Simulation summary

Compound & Symmetry & Functional & V/N [Å^3/atom] & expt. \\
\hline
Bi2TeSe6 & C2 & r2SCAN+rVV10 & 28.2 & - \\
Be$_4$Ga$_2$Ge$_3$SiN$_{10}$ & C2, no. 5 & r2SCANh & 9.4 & - \\
Cu$_2$RuO$_5$ & C2/c, no. 15 & r2SCAN meta-GGA & 9.8 & - \\
Ga3AlO6 & P21/m & r2SCAN meta-GGA & 10.2 & - \\
Hf$_4$Fe$_4$Ge$_3$Si$_4$ & I4/mmm, no. 139 & r2SCAN meta-GGA & 14.5 & - \\
As2Te3 & R3c & r2SCAN+D4 & 34.5 & As2Te3 (C2/m): volume = 28.45 Å³/atom (diffraction) \\
Cr$_2$Ge & I4/mmm, no. 139 & r2SCAN meta-GGA & 14.4 & - \\
ZrMo$_2$O$_5$ & P1, no. 1 & r2SCAN meta-GGA & 12.0 & - \\
Bi$_3$InTe$_6$ & R3m, no. 160 & r2SCAN+rVV10 & 34.8 & - \\
RbKBa$_5$MgFe$_4$W$_2$O$_{19}$ & P6$_3$mc, no. 186 & r2SCAN meta-GGA & 14.6 & - \\
HfPtGe & Pnma, no. 62 & GGA-PBEsol & 16.5 & - \\
Zn$_2$AlO$_2$(AsO$_4$) & Pmn2$_1$, no. 31 & r2SCAN+rVV10 & 10.3 & - \\